Task: estimate the r²SCANh result for orthorhombic ZnSiO3 pyroxene.
Answer: theoretical minimum direct band gap 5.22 eV, mass per unit volume 4.27 g/cm^3 and E_compound − E_competing phases 30 meV/atom
Measurements on ZnSiO3 (amorphous) find a density of 3.86 g/cm³ (glass).

Task: estimate the hybrid DFT (HSE06) result for Ag2BeSiS4 (No. 82).
Answer: theoretical minimum direct band gap 3.56 eV

Q: What does hybrid DFT (HSE06) give for Ag2CdSiTe3Se (No. 8)?
A: The theoretical minimum direct band gap is 1.14 eV.

Task: estimate the hybrid DFT (HSE06) result for Ag2HgSnTe4 (I-42m).
Answer: theoretical minimum direct band gap 0.25 eV

Task: estimate the hybrid DFT (HSE06) result for KV3O7 (No. 12).
Answer: theoretical minimum direct band gap 1.91 eV

Task: estimate the hybrid DFT (HSE06) result for SnTe (No. 62).
Answer: theoretical minimum direct band gap 0.72 eV
Experimentally, SnTe (NaCl type, Fm-3m) has a band gap of 0.18 eV (300 K).

Q: What does hybrid DFT (HSE06) give for Zn2PI (No. 33)?
A: The theoretical minimum direct band gap is 2.90 eV.

Q: What does hybrid DFT (HSE06) give for Ca3AsN (Pnma)?
A: The theoretical minimum direct band gap is 1.68 eV.

Task: estimate the hybrid DFT (HSE06) result for RbAgZrS3 (No. 11).
Answer: theoretical minimum direct band gap 1.73 eV

Task: estimate the hybrid DFT (HSE06) result for Y3GaO6 (Cmc21).
Answer: theoretical minimum direct band gap 5.57 eV
In experiments on Y3GaO6 (Cmc21), the band gap is 5.49 eV (powder, UV-visible absorption).

Task: estimate the hybrid DFT (HSE06) result for MgBe2Te3 (No. 9).
Answer: theoretical minimum direct band gap 3.13 eV and theoretical band gap in the presence of spin-orbit coupling 2.50 eV

Q: What does hybrid DFT (HSE06) give for KC2O2N5 (No. 2)?
A: The theoretical minimum direct band gap is 3.50 eV.

Q: What does DFT (r2SCAN) give for Na2ZnSnS4 (No. 82)?
A: The theoretical minimum direct band gap is 2.54 eV.
When it is measured, the band gap is 3.1 eV (tetragonal).

Q: What does hybrid DFT (HSE06) give for Ga4GeSb2Te (No. 82)?
A: The theoretical minimum direct band gap is 0.89 eV.

Task: estimate the r²SCANh result for SrZn2O3 (Pmn21).
Answer: theoretical minimum direct band gap 2.95 eV, mass per unit volume 5.38 g/cm^3 and E_compound − E_competing phases 78 meV/atom

Q: What does hybrid DFT (HSE06) give for Ag2Al2SeS3 (No. 5)?
A: The theoretical minimum direct band gap is 2.96 eV.

Task: estimate the DFT (r2SCAN) result for X2-Sc2SiO5 (No. 15).
Answer: theoretical minimum direct band gap 5.08 eV

Task: estimate the hybrid DFT (HSE06) result for Pb2PtO4 (No. 55).
Answer: theoretical minimum direct band gap 1.55 eV and theoretical band gap in the presence of spin-orbit coupling 1.39 eV

Task: estimate the hybrid DFT (HSE06) result for MgZn2Te3 (No. 36).
Answer: theoretical minimum direct band gap 2.68 eV

Task: estimate the r²SCAN+U+rVV10 result for BiI3-type FeCl3.
Answer: theoretical minimum direct band gap 2.22 eV

Task: estimate the hybrid DFT (HSE06) result for MgGeP2 (No. 122).
Answer: theoretical minimum direct band gap 2.11 eV, mass per unit volume 2.99 g/cm^3 and E_compound − E_competing phases 3 meV/atom
In experiments on MgGeP2 (sphalerite, F-43m), the band gap is 2.0 eV and the density is 2.92 g/cm³ (298 K, X-ray).

Q: What does HSE06+D3 give for Ag2MgSnTe4 (No. 82)?
A: The theoretical minimum direct band gap is 1.24 eV, the mass per unit volume is 5.67 g/cm^3 and the E_compound − E_competing phases is 76 meV/atom.

Q: What does hybrid DFT (HSE06) give for In2GeS (I-42d)?
A: The theoretical minimum direct band gap is 0.68 eV.

Q: What does hybrid DFT (HSE06) give for La2CoGaO6 (No. 148)?
A: The theoretical minimum direct band gap is 3.68 eV and the theoretical band gap in the presence of spin-orbit coupling is 3.68 eV.

Q: What does hybrid DFT (HSE06) give for Ta2O5 (Pmmn)?
A: The theoretical minimum direct band gap is 4.52 eV and the theoretical band gap in the presence of spin-orbit coupling is 3.85 eV.
Experiment gives Ta2O5 (Amm2) a band gap of 4.0 eV (powder, diffuse reflectance). Experiment gives Ta2O5 (phase not stated) a band gap of 4.0 eV (approximate).

Task: estimate the hybrid DFT (HSE06) result for Mg4HgSe5 (R3m).
Answer: theoretical minimum direct band gap 1.69 eV

Task: estimate the hybrid DFT (HSE06) result for defect chalcopyrite HgIn2Te4.
Answer: theoretical minimum direct band gap 1.30 eV and theoretical band gap in the presence of spin-orbit coupling 0.99 eV
Measurements on it find a band gap of 0.86 eV (defect chalcopyrite, 298 K, structure assignment uncertain).

Q: What does hybrid DFT (HSE06) give for Sr3Al2O6 (No. 139)?
A: The theoretical minimum direct band gap is 3.86 eV.
Measurements on Sr3Al2O6 (Pa-3) find a band gap of 6.3 eV.

Q: What does hybrid DFT (HSE06) give for Ga4GeSb2Se (No. 82)?
A: The theoretical minimum direct band gap is 0.82 eV and the theoretical band gap in the presence of spin-orbit coupling is 0.65 eV.

Q: What does hybrid DFT (HSE06) give for Mg2HgZn2Se5 (No. 119)?
A: The theoretical minimum direct band gap is 1.85 eV, the theoretical band gap in the presence of spin-orbit coupling is 1.74 eV, the mass per unit volume is 5.02 g/cm^3 and the E_compound − E_competing phases is 15 meV/atom.

Q: What does hybrid DFT (HSE06) give for YInTe3 (No. 160)?
A: The theoretical minimum direct band gap is 1.65 eV and the theoretical band gap in the presence of spin-orbit coupling is 0.41 eV.

Q: What does hybrid DFT (HSE06) give for cubic NaClO3?
A: The theoretical minimum direct band gap is 7.52 eV.